formula	symmetry	case	functional	remark	calculated bandgap energy [eV]	observed
orthorhombic RhPt₂Zn	Cmmm, #65	under biaxial strain of -1.5% in the (001) plane	DFT-LDA	-	0.00	-
Mg2PbSnS4	Pmm2	on the lattice of Mg2PbSnSe4	HSE06 hybrid DFT	-	1.64	-
triclinic Na₂LiInBr₂Cl₄	P1, #1	-	HSE06 hybrid DFT	-	4.64	-
monoclinic ZnInGaZrN₄	Pm, #6	-	HSE06 hybrid DFT	-	1.61	-
GaAlAsSb	Pmm2	-	DFT (PBEsol)	doubtful: the gap is so narrow that the bands may be crossed or inverted	0.13	-
zinc-blende CdS	F4̄3m, #216	under uniaxial strain of -0.75% in the [111] direction	HSE06 hybrid DFT	-	2.11	unstrained CdS (F-43m): band gap 2.5 eV
orthorhombic MgZn₃S₃Se	Amm2, #38	under biaxial strain of -1% in the (001) plane	PBEsol0	-	3.69	-
Nb6Pt3Cu2Ni	C2/m	-	vdW-DF2	-	0.00	-